{"formula": "AgCu2VO4", "sg": "C2/c", "xc": "PBE+U", "a [Å]": 9.934, "cell length b [Å]": 5.031, "unit-cell parameter c [Å]": 9.996, "cell angle beta (conventional cell) [°]": 118.2}
{"formula": "WNb2VO8", "sg": "Pm", "case": "+3% axial strain in the [100] direction", "xc": "DFT (PBEsol)", "remark": "doubtful", "net spin moment [μB per atom]": 0.14}
{"formula": "β-Y2Si2O7", "sg": "C2/m", "xc": "r2SCAN meta-GGA", "average volume per atom [Å^3/atom]": 13.0, "experiment": "volume 12.92 Å³/atom (280 K, diffraction)"}
{"formula": "PbGa2O4", "sg": "Cc", "case": "+1.5% biaxial strain parallel to (001)", "xc": "PBE0@PBE", "calculated electronic band gap [eV]": 5.42}
{"formula": "tin monosulfide (SnS)", "sg": "Pnma", "case": "ε_biax = -2.4% in the (010) plane, all other strains zero", "xc": "DFT (PBEsol)", "remark": "without LO-TO splitting", "highest phonon wavenumber at q = 0 (without LO–TO splitting) [cm-1]": 283}
{"formula": "HfZr2SnO8", "sg": "C222", "xc": "r2SCAN meta-GGA", "formation energy [eV atom⁻¹]": -3.30}
{"formula": "Na2Mn2AsSb", "sg": "P4mm", "xc": "DFT (PBEsol)", "average volume per atom [Å^3/atom]": 20.9}
{"formula": "Mg6O5S", "sg": "P2/m", "case": "uniaxial ε_[010] = -2.25%, ε_⊥ = 0", "xc": "DFT (PBEsol)", "remark": "doubtful", "directional harmonic mean hole mass ⟨1/m_h*⟩⁻¹ [m₀]": 0.522}